Simulation summary

compound; space group; method; shear modulus [GPa]; Young's modulus [GPa]; measured
VSrO3; P4/mbm; r2SCAN+U; 109; 272; VSrO3 (Pm-3m): shear modulus = 90 GPa, Young's modulus = 224 GPa
titanium trialuminide; I4/mmm; r²SCAN; 97; 227; "TiAl3 (D0_22, I4/mmm): Young's modulus = 215.7 GPa; TiAl3 (tI8, I4/mmm): shear modulus = 93 GPa (polycrystal, average of single-crystal constants)"
Nd4AsTe3; Cmmm; r2SCAN+rVV10; 34; 87; -
BaZnOTe; Cmcm; r²SCAN; 29; 72; -
PdGdKO3; C2/m; r²SCAN; 48; 121; -
Al31YC16Se8S8; P1; r²SCAN; 64; 162; -
In4Co2Sc3; P-6; r²SCAN; 51; 128; -
In31RuO32; I4mm; r²SCAN; 27; 75; -
Mn6N; C2/m; r²SCAN; 69; 162; -
AlCr7VTa3; P3m1; r²SCAN; 86; 229; -
V2CrLi3O6; C2/m; r²SCAN; 85; 210; -
TiGe; Pnma; r2SCAN+rVV10; 80; 202; -
C40 NbSi2; P6222; r²SCAN; 152; 358; shear modulus = 153.2 GPa (single crystal, resonant ultrasound spectroscopy), Young's modulus = 362.8 GPa
WCoSmNaO6; P21; r2SCAN+U+rVV10; 65; 171; -
CoZn3; I4/mmm; r²SCAN; 57; 150; -
GaNi12Ti3; P-6m2; r²SCAN; 94; 246; -